When a 2D sheet of WSSe (space group R3m) (2-layer) is calculated with LAK, the calculated band gap is 1.21 eV. When WSSe (R3m) is measured, the optical gap is 1.77 eV (film, 1 layer, 295 K, micro-photoluminescence peak).
When Sb2SeTe2 (010) (space group Pm) (10.5 Å thick) is calculated with rSCAN (remark: doubtful: it includes the strain energy of another functional's geometry), the surface energy γ is 0.34 J/m2.
When a 2D sheet of Pt2SSe3 (space group Cm) (2-layer) is calculated with rev-vdW-DF2, the calculated lowest direct bandgap is 0.886 eV.
We ran MS2 on a neutral gold monovacancy in maldonite (Au2Bi) (supercell size: 24 atoms) (remark: doubtful) and found that its DOS within ~0.4 eV of EF is 0.286 states/eV per atom.
We ran DFT-LDA on anti-Ruddlesden–Popper Ca4Bi2O (100) (11.8 Å thick) (remark: doubtful: it includes the strain energy of another functional's geometry) and found that its surface energy γ is 1.09 J/m2.
We ran SevenNet-0 (machine-learned potential) on Al2WMo3 (space group P2/m) and found that its formation energy from the elements is -0.08 eV per atom.
We ran GGA-PBEsol on a (11-20) film of Ca2N (about 9 Å thick, with Sr for the outermost Ca) and found that its WF is 2.28 eV.
When cadmium chloride (space group Pnnm) is calculated with r²SCAN, the lattice parameter along the a axis is 6.017 Å, the b lattice parameter is 6.360 Å, the c is 3.909 Å, the mass per unit volume is 4.069 g/cm3, the average nearest-neighbor distance ⟨dNN⟩ is 2.621 Å and the min. internuclear distance is 2.621 Å. When CdCl2 (rhombohedral, R-3m) is measured, the density is 4.08 g/cm³ (298 K).
We ran GGA-PBEsol on aluminum nitride (10-10) (10.8 Å thick) and found that its average nearest-neighbor distance ⟨dNN⟩ is 1.841 Å, its separation of the film's two opposite outermost atomic planes is 8.904 Å and its min. internuclear distance is 1.770 Å.
When InGaAs2 (11-20) (space group P3m1) (8.3 Å thick) is calculated with GGA-PBEsol, the average nearest-neighbor distance ⟨dNN⟩ is 2.481 Å, the separation of the film's two opposite outermost atomic planes is 6.969 Å and the min. internuclear distance is 2.411 Å.
When monoclinic scandia (100) (17.2 Å thick) is calculated with GGA-PBEsol, the calculated band gap is 3.51 eV. Experiment gives bulk Sc2O3 (cubic, Ia-3) a band gap of 6.0 eV.
When CsGaS2-mC16 (001) (5.5 Å thick) is calculated with PET-OMAD-S (machine-learned potential), the surface energy γ is 0.38 J/m2.
When In2PSb (11-20) (space group R3m) (4.4 Å thick) is calculated with GGA-PBE, the calculated band gap is 1.48 eV.
When a (110) surface slab of gold (t ≈ 13 Å, outermost Au atoms replaced with Pt) is calculated with GGA-PBEsol, the DOS within ~0.2 eV of EF is 0.608 states/eV per atom.
We ran DFT-LDA on the (11-20) surface of SiC (space group R3m) (7.7 Å film) and found that its WF is 5.09 eV. Experimentally, SiC (phase not stated) has a work function of 3.5 eV (effective Richardson value, thermionic emission).
We ran GLLB-SC on a 2D sheet of orthorhombic germanium monosulfide (4-layer) and found that its calculated lowest direct bandgap is 2.537 eV. Experimentally, bulk GeS (Pnma) has a smallest direct gap of 1.7 eV (single crystal, 20 K, photoreflectance).
We ran SCAN on a neutral sulfur antisite on the selenium site in a sheet of Ge2SSe (supercell size: 32 atoms) and found that its electron affinity χ is 3.33 eV.
We ran GGA-PBEsol on a zinc atom occupying a magnesium lattice site (site 2 of 3) in MgSi (space group P-1) (1 of 18 replaced) and found that its substitution energy is 0.80 eV.
We ran SevenNet-l3i5+D3(BJ) (machine-learned potential) on GeSi2N4 (space group Cc) and found that its formation energy from the elements is -0.83 eV per atom.
When the (100) surface of B3N2P (space group Imm2) (6.9 Å film) is calculated with HSE06@PBE, the electron affinity χ is 3.88 eV.
We ran EAM (force field) on face-centered cubic ruthenium (001) (9.4 Å thick) and found that its surface energy γ is 2.87 J/m2.
We ran PET-OMat-S (machine-learned potential) on Ti2MoAl (110) (space group Fm-3m) (4.4 Å thick) and found that its surface energy γ is 1.95 J/m2.
When the (110) surface of NaLiSe (space group F-43m) (18.4 Å film) is calculated with GGA-PBEsol (remark: doubtful: the cells may differ in a second way, such as a distortion that only some of them made, so their differences needn't come from the stated change), the VBM depth below vacuum is 4.47 eV.
When a silicon atom occupying a phosphorus lattice site (next to 3 Al and 1 Ga) in Ga2AlP2As (space group P3m1) (1 of 8 replaced) is calculated with GGA-PBE, the lattice parameter along the a axis is 3.955 Å, the c is 9.736 Å, the average nearest-neighbor distance at the 4-coordinate dopant site is 2.420 Å and the relative change in volume per atom is 0.970 %.